Computed values

Crystal & Space group & Case & Method & Remark & Result & experiment \\
\hline
Sc3YIn2B3N9 & P31m & - & SevenNet-0 (machine-learned potential) & - & formation enthalpy -0.80 eV per atom & - \\
CoMoSi2Zr & I-4m2 & +0.5% isotropic strain within the (001) plane & MACE-MPA-0 (machine-learned potential) & - & energy difference ΔE with respect to the unstrained lattice 0.439 meV atom⁻¹; half-trace of the in-plane stress tensor (compression negative) 0.915 GPa & - \\
BN & - & sheet & HSEsol & - & VBM depth below vacuum 6.69 eV & - \\
GeSiN2O & Cm & +3% uniaxial strain along [010], other dimensions held & HSE06@PBE & - & calculated minimum direct band gap 4.493 eV & - \\
Ga7Te10 & R32 & -1.2% uniaxial strain along [1-100] & r2SCAN & - & lattice parameter c 18.06 Å; calculated density 5.335 g/cm^3; mean nearest-neighbour distance 2.604 Å; shortest Te–X distance (X in the first shell) 2.562 Å; maximum first-shell Te–neighbour separation r_max 2.686 Å; mean transverse normal strain 0.213 % & unstrained Ga7Te10 (R32): a = 14.323, c = 17.855 Å (diffraction) \\
Fe4Mn3O12Sr & Immm & - & r2SCAN & - & net spin moment 0.18 μB/atom & - \\
Cd4SSe2Te & P3m1 & - & PBEsol & - & cell parameter a 4.330 Å; lattice parameter c 28.34 Å; calculated density 5.538 g/cm^3; mean nearest-neighbour distance 2.628 Å & - \\
Pb3ZrTi2O9 & Pm & +1.5% biaxial strain in the (001) plane & revPBE & - & mh* (harmonic average over directions) 0.572 m0 & - \\
VW4N5 & P-6m2 & - & PBE & - & cell parameter a 2.856 Å; lattice parameter c 14.24 Å; calculated density 14.14 g/cm^3; mean nearest-neighbour distance 2.165 Å; shortest N–X distance (X in the first shell) 2.120 Å; maximum first-shell N–neighbour separation r_max 2.232 Å & - \\
AlAs2Bi2Ga3 & Pm & +1% isotropic strain within the (001) plane & PBE & - & cell parameter a 7.526 Å; unit-cell parameter b 4.344 Å; lattice parameter c 7.479 Å; calculated density 5.797 g/cm^3; mean nearest-neighbour distance 2.583 Å; shortest Al–X distance (X in the first shell) 2.592 Å & - \\
GeSi2 & Imm2 & at a pressure of 2 GPa & r2SCAN & - & minimum optical phonon frequency ω_min at the Γ point (imaginary modes negative) 106.1 1/cm & - \\
BaI4Li2 & P-42m & - & PBE & - & minimum optical phonon frequency ω_min at the Γ point (imaginary modes negative) 23.76 1/cm & - \\
rhombohedral potassium hexafluoroarsenate & R-3 & -3% axial strain in the [11-20] direction & PET-MAD-S 1.6 (machine-learned potential) & - & atomic volume 13.5 Å3/atom & unstrained KAsF6 (R-3): volume = 14.17 Å³/atom (291 K, diffraction) \\
CWZr & Pm & - & PET-MAD-S 1.6 (machine-learned potential) & - & formation enthalpy 0.05 eV per atom & - \\
S3SeTe2Zn6 & P3m1 & - & LDA & doubtful: the gap is so narrow that the bands may be inverted & mh* (harmonic average over directions) 0.265 m0 & - \\
Hf2O8SiSn & Pmmm & - & r2SCAN & - & atomic volume 11.3 Å3/atom & - \\
As2Ga5NP2 & R3m & - & GFN1-xTB (tight binding) & - & atomic volume 21.2 Å3/atom & - \\
Ca2YNbO6 & Cc & - & PBE & - & calculated minimum direct band gap 3.594 eV & - \\
AgCu5NiPt & Pmm2 & - & r2SCAN & - & mean density of states in a window of roughly ±0.2 eV centred on EF 0.413 states/eV per atom & - \\
Ga2In2SeTe3 & Fmm2 & -1.5% isotropic strain within the (100) plane & RPBE & - & calculated band gap Eg 0.25 eV & - \\
AlBa4FeNb2O12 & Amm2 & +4.5% axial strain in the [010] direction & PBE & - & atomic volume 13.8 Å3/atom & - \\
gamma-InSe & R3m & - & PBE+D4 & - & calculated minimum direct band gap 0.270 eV & smallest direct gap = 1.35 eV (rhombohedral) \\
CoNiSi2 & P4/mmm & on the lattice of CoPdSi2 & PBEsol & - & mean nearest-neighbour distance 2.500 Å; mean bond length between the Ni site and its 14 nearest neighbours 2.696 Å & - \\
Ag2Cl3 & R-3c & - & r2SCAN & - & mean density of states in a window of roughly ±0.2 eV centred on EF 0.976 states/eV per atom & - \\
FeMo & P4/mmm & - & PBE & - & cell parameter a 2.755 Å; lattice parameter c 10.77 Å; calculated density 9.248 g/cm^3; mean nearest-neighbour distance 2.541 Å & FeMo (P42/mnm): density = 9 g/cm³ \\
MgCd2ZnS4 & Pm & - & PBEsol & - & polycrystalline transverse sound velocity 2.224 km/s; Debye temperature (elastic) 263.1 K & - \\
chalcopyrite magnesium silicon nitride & - & - & LDA & - & calculated band gap Eg 3.51 eV & MgSiN2 (wurtzite-type superstructure, orthorhombic, Pna21): band gap = 5.6 eV (powder, X-ray absorption and emission spectroscopy) \\
C6Hf2Ta3W & Cm & +2% isotropic strain within the (001) plane & PBE & - & cell parameter a 14.17 Å; unit-cell parameter b 3.256 Å; lattice parameter c 6.313 Å; calculated density 13.57 g/cm^3; mean nearest-neighbour distance 2.250 Å; shortest Hf–X distance (X in the first shell) 2.265 Å & - \\
Cd8SSe7 & Pm & under +2.25% shear between [100] and [001] & PET-OMAD-S+D3(BJ) (machine-learned potential) & - & energy difference ΔE with respect to the unstrained lattice 0.534 meV atom⁻¹; tangential stress 0.274 GPa & - \\
Al3P2As & P3m1 & -1% uniaxial strain along [0001] & PBEsol & without LO-TO splitting & ω_max(Γ) 439 1/cm & - \\
CdO4Zn3 & Cm & at a pressure of 8 GPa & r2SCAN & - & calculated band gap Eg 0.76 eV & CdO4Zn3 (alloy, P63mc): band gap = 2.46 eV (film, near-band-edge luminescence) \\
Zr2TiGeO8 & Cm & - & PBEsol & - & atomic volume 13.1 Å3/atom & - \\